At the r²SCAN level, monoclinic Mo3Na2O10 [No. 15] shows a volume of 14 Å³/atom.
According to HSE, tetragonal Cd2HgSe4Zn [No. 121] has a volume of 27 Å³/atom.
At the r²SCAN level, Nb4CoGa [P4/nbm] shows a volume of 16 Å³/atom.
At the r²SCAN level, hexagonal C8KNb12Se8 [No. 194] shows a volume of 18 Å³/atom.
According to r²SCAN, Sr5O4 [I4/m] has a volume of 20 Å³/atom.
According to r²SCAN, cubic CHf2N [No. 227] has a volume of 12 Å³/atom.
At the r²SCAN level, Y8P3S4 [C2/m] shows a volume of 23 Å³/atom.
As measured, GeO2 (P42/mnm) has a volume of 9.23 Å³/atom (diffraction). According to r²SCAN, alpha-cristobalite GeO2 [No. 92] has a volume of 15 Å³/atom.
According to r2SCANh, triclinic Be4Cd15S20Tl [No. 1] has a volume of 23 Å³/atom.
When AlBO3 (R-3c) is measured, the volume is 7.91 Å³/atom (diffraction). According to r2SCANh, calcite-type AlBO3 has a volume of 8 Å³/atom.
At the r2SCAN+rVV10 level, cubic LaO6RbTi2 [No. 221] shows a volume of 12 Å³/atom.
According to r²SCAN, Bi8Sc7Ir(BO3)16 [R-3] has a volume of 11 Å³/atom.
According to r²SCAN, tetragonal LaPd4Te2 [No. 136] has a volume of 20 Å³/atom.
According to r²SCAN, tetragonal Cd2NiTi6 [No. 139] has a volume of 17 Å³/atom.
At the r²SCAN level, Mg3(SO4)2(SeO4) [Cmcm] shows a volume of 11 Å³/atom.
According to r²SCAN, hexagonal Hf3N8Nb4 [No. 194] has a volume of 11 Å³/atom.